AgAl [P-6m2]
functional: PBEsol
DOS within ~0.2 eV of EF: 0.240 states/eV per atom
average Fermi velocity: 9.953 10⁵ m/s

RuPt [P4/mmm]
functional: PBEsol
DOS within ~0.2 eV of EF: 1.339 states/eV per atom
average Fermi velocity: 4.839 10⁵ m/s

MgAl [R-3m]
functional: PBE+D3(BJ)
DOS within ~0.2 eV of EF: 0.415 states/eV per atom
average Fermi velocity: 11.82 10⁵ m/s

Pd3Ru2PtSi3 [Amm2], +1% equibiaxial strain in (001)
functional: LAK
DOS within ~0.2 eV of EF: 0.490 states/eV per atom

β-cobalt, initially FCC
functional: LDA
DOS within ~0.2 eV of EF: 1.165 states/eV per atom
average Fermi velocity: 3.669 10⁵ m/s
spin polarisation of the electronic states near the Fermi level: -66.08 %
maximum local spin moment: 1.601 μB
total energy with respect to the body-centered cubic phase: -117.4 meV per atom
experiment: Co (cubic close-packed (fcc), nanocrystalline, Fm-3m): ordered moment 1.8 μB (film, 21.6 nm, for Co, 300 K, SQUID magnetometry)

Mn3GaN (manganese gallium nitride) [Pm-3m], shear strain of +5.4% between the [110] and [001] directions
functional: LDA
DOS within ~0.2 eV of EF: 0.752 states/eV per atom
spin polarisation of the electronic states near the Fermi level: -24.45 %
maximum local spin moment: 1.031 μB
experiment: unstrained Mn3GaN (cubic, Pm-3m): ordered moment 2.34 μB (for Mn, 4.2 K)

L12 Ag3Au
functional: PBEsol
DOS within ~0.2 eV of EF: 0.308 states/eV per atom
average Fermi velocity: 10.71 10⁵ m/s

HfNb4C2N3 [R3m], +0.8% equibiaxial strain in (0001)
functional: PBEsol
DOS within ~0.2 eV of EF: 0.350 states/eV per atom
strain energy per atom: 2.123 meV per atom
mean biaxial stress (tension positive): 3.994 GPa

C49-titanium disilicide, +0.5% equibiaxial strain in (010)
functional: vdW-DF-C09
DOS within ~0.2 eV of EF: 0.272 states/eV per atom

MoZrN2 [P-6m2]
functional: PBEsol
DOS within ~0.2 eV of EF: 0.513 states/eV per atom
G_VRH: 138.3 GPa
Young's modulus (Voigt–Reuss–Hill average): 360.3 GPa
C11: 491.1 GPa
C12: 197.2 GPa
C13: 232.2 GPa

In3NSb2 [P3m1], at the lattice parameters of In3NAs2
functional: r2SCAN
DOS within ~0.2 eV of EF: 0.169 states/eV per atom

TaMoSe4 [P-6m2], +2.4% equibiaxial strain in (0001)
functional: rev-vdW-DF2
DOS within ~0.2 eV of EF: 0.450 states/eV per atom
strain energy per atom: 14.78 meV per atom
mean biaxial stress (tension positive): 4.571 GPa

Ni8CO [P4/mmm], spin-paired calculation
functional: r2SCAN
DOS within ~0.2 eV of EF: 1.415 states/eV per atom
ΔE relative to the ferromagnetic (FM) start: 34.91 meV per Ni atom

CrAl3 [Pm-3m], at the lattice parameters of CrIr3
functional: r2SCAN
DOS within ~0.2 eV of EF: 0.272 states/eV per atom
average Fermi velocity: 7.025 10⁵ m/s
spin polarisation of the electronic states near the Fermi level: -2.05 %
maximum local spin moment: 2.878 μB

FeCo3PdNi3 [P-4m2], +2.4% strain along the [001] axis, no transverse cell relaxation
functional: PW91
DOS within ~0.2 eV of EF: 1.139 states/eV per atom
spin polarisation of the electronic states near the Fermi level: -71.33 %
maximum local spin moment: 2.652 μB

CuZnPb2O6 [R3]
functional: PBEsol+D3(BJ)
remark: doubtful: the run may have ended in a false, metastable or unconverged electronic or spin state
DOS within ~0.2 eV of EF: 0.606 states/eV per atom
maximum local spin moment: 0.000 μB

TiNb2N3 [P-3m1], at the lattice parameters of HfNb2N3
functional: PBE
DOS within ~0.2 eV of EF: 0.504 states/eV per atom

TlBi [Pm-3m]
functional: revPBE+D3(BJ)
DOS within ~0.2 eV of EF: 0.552 states/eV per atom
average Fermi velocity: 11.52 10⁵ m/s

bcc molybdenum, uniaxial [111] strain of +1.2%
functional: PBEsol
DOS within ~0.2 eV of EF: 0.620 states/eV per atom
average Fermi velocity: 8.014 10⁵ m/s
strain energy per atom: 2.053 meV per atom
uniaxial tensile stress (negative in compression): 3.361 GPa

Co2Ag2AlSb [P3m1], on the lattice of Co2Ag2AlAs
functional: PBE
DOS within ~0.2 eV of EF: 0.714 states/eV per atom

Cu2ZnSnO4 [P4mm]
functional: PBE+D3(BJ)
DOS within ~0.2 eV of EF: 0.303 states/eV per atom

V2WHf2C5 [R-3m]
functional: WC
DOS within ~0.2 eV of EF: 0.324 states/eV per atom

SiGa [Fm-3m]
functional: PBE
DOS within ~0.2 eV of EF: 0.405 states/eV per atom
average Fermi velocity: 13.60 10⁵ m/s

CrTaS4 [P-6m2]
functional: LDA (VWN)
DOS within ~0.2 eV of EF: 0.432 states/eV per atom